DFT (LDA) gives Cu in Fm-3m (remark: doubtful) a G_H of 64.34 GPa, a polycrystalline Young's modulus (Hill) of 173.8 GPa, a single-crystal elastic constant C11 of 238.1 GPa, a single-crystal elastic constant C12 of 172.0 GPa, a single-crystal elastic constant C44 of 100.3 GPa and a Poisson's ratio (Voigt–Reuss–Hill average) of 0.351. When it is measured, the shear modulus is 48.3 GPa (293 K, isotropic aggregate), the Young's modulus is 129.8 GPa (fcc), the C11 is 168 GPa (fcc, single crystal, 298 K), the C12 is 123.9 GPa (single crystal, 298 K), the C44 is 75.6 GPa (single crystal, 293 K, adiabatic) and the Poisson's ratio is 0.34 (fcc, 293 K).
DFT-PBE predicts that WO3 in Pm-3m has a G_H of 126.5 GPa, a polycrystalline Young's modulus (Hill) of 323.6 GPa, a Poisson's ratio (Voigt–Reuss–Hill average) of 0.279, a speed of sound (longitudinal, polycrystalline) of 7.752 km s⁻¹ and a transverse acoustic velocity v_T in polycrystalline form of 4.291 km s⁻¹.
MACE-MPA-0 (machine-learned potential) gives InGa3B4O12 in R32 a G_H of 71.14 GPa, a polycrystalline Young's modulus (Hill) of 187.2 GPa, a single-crystal elastic constant C11 of 352.0 GPa, a single-crystal elastic constant C12 of 154.6 GPa, a single-crystal elastic constant C13 of 83.16 GPa and a single-crystal elastic constant C33 of 232.5 GPa.
MACE-MPA-0 (machine-learned potential) predicts that La2YTaO7 in Cmmm has a G_H of 71.73 GPa and a polycrystalline Young's modulus (Hill) of 183.8 GPa.
MACE-MPA-0 (machine-learned potential) predicts that L12 NbZn3 in Pm-3m has a G_H of 88.21 GPa, a polycrystalline Young's modulus (Hill) of 225.3 GPa, a single-crystal elastic constant C11 of 245.8 GPa, a single-crystal elastic constant C12 of 129.6 GPa, a single-crystal elastic constant C44 of 116.7 GPa and a Poisson's ratio (Voigt–Reuss–Hill average) of 0.277.
MACE-MPA-0 (machine-learned potential) gives cubic zinc hexafluorozirconate a G_H of 29.26 GPa, a polycrystalline Young's modulus (Hill) of 78.04 GPa, a single-crystal elastic constant C11 of 159.3 GPa, a single-crystal elastic constant C12 of 37.40 GPa, a single-crystal elastic constant C44 of 17.03 GPa and a Poisson's ratio (Voigt–Reuss–Hill average) of 0.333.
PET-MAD-S 1.6 (machine-learned potential) gives YPd3Ge in P4mm a G_H of 37.75 GPa, a polycrystalline Young's modulus (Hill) of 102.2 GPa, a single-crystal elastic constant C11 of 165.6 GPa, a single-crystal elastic constant C12 of 68.52 GPa, a single-crystal elastic constant C13 of 101.3 GPa and a single-crystal elastic constant C33 of 182.1 GPa.
MACE-MPA-0 (machine-learned potential) predicts that Ba2LaTaO6 in C2/m has a G_H of 45.31 GPa, a polycrystalline Young's modulus (Hill) of 121.2 GPa, a Poisson's ratio (Voigt–Reuss–Hill average) of 0.337, a speed of sound (longitudinal, polycrystalline) of 5.165 km s⁻¹, a transverse acoustic velocity v_T in polycrystalline form of 2.562 km s⁻¹ and an elastic Debye temperature θ_D of 335.5 K.
MEAM (force field) gives manganese in Fm-3m a G_H of 39.65 GPa, a polycrystalline Young's modulus (Hill) of 108.4 GPa, a single-crystal elastic constant C11 of 162.6 GPa, a single-crystal elastic constant C12 of 123.1 GPa and a single-crystal elastic constant C44 of 63.03 GPa. When Mn (I-43m) is measured, the shear modulus is 79.43 GPa. When Mn (α, I-43m) is measured, the Young's modulus is 198 GPa.
PET-OMat-S (machine-learned potential) gives MoCrC2S2 in P2/m a G_H of 81.63 GPa, a polycrystalline Young's modulus (Hill) of 201.3 GPa, a Poisson's ratio (Voigt–Reuss–Hill average) of 0.233, a speed of sound (longitudinal, polycrystalline) of 6.942 km s⁻¹, a transverse acoustic velocity v_T in polycrystalline form of 4.096 km s⁻¹ and an elastic Debye temperature θ_D of 568.5 K.
PET-OMat-S (machine-learned potential) gives Co3PtSi4 in R3 a G_H of 75.09 GPa, a polycrystalline Young's modulus (Hill) of 200.9 GPa, a single-crystal elastic constant C11 of 306.3 GPa, a single-crystal elastic constant C12 of 154.4 GPa, a single-crystal elastic constant C13 of 146.4 GPa and a single-crystal elastic constant C33 of 348.3 GPa.
DFT (r2SCAN) gives YAl3N4 in Pm-3m a G_H of 171.9 GPa, a polycrystalline Young's modulus (Hill) of 408.6 GPa, a single-crystal elastic constant C11 of 387.0 GPa, a single-crystal elastic constant C12 of 134.8 GPa and a single-crystal elastic constant C44 of 211.5 GPa.
DFT-PBE predicts that GaIn2N3 in P-3m1 has a G_H of 76.02 GPa, a polycrystalline Young's modulus (Hill) of 198.7 GPa, a single-crystal elastic constant C11 of 280.9 GPa, a single-crystal elastic constant C12 of 148.7 GPa and a single-crystal elastic constant C13 of 81.30 GPa.
PBE+D3(BJ) predicts that GeSSe in P2_1/m has a G_H of 23.12 GPa, a polycrystalline Young's modulus (Hill) of 57.98 GPa and a Poisson's ratio (Voigt–Reuss–Hill average) of 0.254.
PET-OMAD-S (machine-learned potential) predicts that wurtzite zinc oxide in P6_3mc has a G_H of 38.40 GPa, a polycrystalline Young's modulus (Hill) of 105.7 GPa, a single-crystal elastic constant C11 of 196.6 GPa, a single-crystal elastic constant C12 of 123.2 GPa, a single-crystal elastic constant C13 of 106.6 GPa and a single-crystal elastic constant C33 of 217.3 GPa. In experiments on it, the shear modulus is 44.2 GPa (zincite, polycrystal, 298 K, 99% dense, ultrasonic interferometry), the Young's modulus is 122 GPa (hexagonal, 293 K, polycrystal average from single-crystal data), the C11 is 209.7 GPa (single crystal, 300 K), the C12 is 119.7 GPa (wurtzite), the C13 is 105.1 GPa (single crystal) and the C33 is 210.9 GPa (zincite, single crystal, 298 K).
SevenNet-l3i5 (machine-learned potential) predicts that Mg3ZnF8 in Cmmm has a G_H of 45.59 GPa, a polycrystalline Young's modulus (Hill) of 117.1 GPa, a Poisson's ratio (Voigt–Reuss–Hill average) of 0.284, a speed of sound (longitudinal, polycrystalline) of 6.590 km s⁻¹, a transverse acoustic velocity v_T in polycrystalline form of 3.618 km s⁻¹ and an elastic Debye temperature θ_D of 531.5 K.
r2SCAN+D3(BJ)-ATM gives WMoTe4 in P-6m2 a G_H of 29.58 GPa, a polycrystalline Young's modulus (Hill) of 70.45 GPa, a single-crystal elastic constant C11 of 132.2 GPa, a single-crystal elastic constant C12 of 29.24 GPa and a single-crystal elastic constant C13 of 10.12 GPa.
MACE-MPA-0 (machine-learned potential) predicts that zinc-blende cadmium selenide in F-43m (lattice parameters set to HgSe values) has a G_H of 13.22 GPa, a polycrystalline Young's modulus (Hill) of 35.24 GPa, a single-crystal elastic constant C11 of 45.05 GPa, a single-crystal elastic constant C12 of 30.04 GPa, a single-crystal elastic constant C44 of 19.31 GPa and a Poisson's ratio (Voigt–Reuss–Hill average) of 0.332. In the lab, CdSe (F-43m) shows a Young's modulus of 53 GPa (film, on GaSb (211)B substrate, nanoindentation). In the lab, unstrained CdSe (P63mc) shows a shear modulus of 15.3 GPa and a Poisson's ratio of 0.37.
PET-OMat-S (machine-learned potential) gives MoCoSi4 in R-3m a G_H of 77.15 GPa, a polycrystalline Young's modulus (Hill) of 199.8 GPa, a single-crystal elastic constant C11 of 231.0 GPa, a single-crystal elastic constant C12 of 134.0 GPa, a single-crystal elastic constant C13 of 103.6 GPa and a single-crystal elastic constant C33 of 322.7 GPa.
DFT (r2SCAN) predicts that tin monosulfide in Fm-3m (lattice parameters set to SnSe values) has a G_H of 25.59 GPa, a polycrystalline Young's modulus (Hill) of 61.99 GPa, a single-crystal elastic constant C11 of 86.03 GPa, a single-crystal elastic constant C12 of 10.70 GPa, a single-crystal elastic constant C44 of 19.66 GPa and a Poisson's ratio (Voigt–Reuss–Hill average) of 0.211. In experiments on unstrained SnS (Pnma), the shear modulus is 23.11 GPa (polycrystal, 97% dense, ultrasonic speeds), the Young's modulus is 39.6 GPa (ultrasonic pulse echo) and the Poisson's ratio is 0.37 (ultrasonic pulse echo).
PET-MAD-S 1.6 (machine-learned potential) gives Na3Li3P2 in P3m1 a G_H of 8.99 GPa, a polycrystalline Young's modulus (Hill) of 24.56 GPa, a single-crystal elastic constant C11 of 46.98 GPa, a single-crystal elastic constant C12 of 40.34 GPa, a single-crystal elastic constant C13 of 4.28 GPa and a single-crystal elastic constant C33 of 82.23 GPa.
PET-OMAD-S (machine-learned potential) gives Y3AlN4 in P3m1 a G_H of 25.06 GPa, a polycrystalline Young's modulus (Hill) of 69.71 GPa, a single-crystal elastic constant C11 of 165.1 GPa, a single-crystal elastic constant C12 of 127.0 GPa, a single-crystal elastic constant C13 of 112.0 GPa and a single-crystal elastic constant C33 of 97.76 GPa.
DFT-PBEsol predicts that Cu2GaAlO4 in P-3m1 has a G_H of 70.62 GPa, a polycrystalline Young's modulus (Hill) of 186.6 GPa, a single-crystal elastic constant C11 of 267.8 GPa, a single-crystal elastic constant C12 of 82.43 GPa and a single-crystal elastic constant C13 of 102.4 GPa.
SevenNet-0 (machine-learned potential) gives ZrNbMn in Imma (remark: doubtful: it relaxed to a cell whose proportions differ from the given one's by over 8%) a G_H of 26.52 GPa and a polycrystalline Young's modulus (Hill) of 75.48 GPa.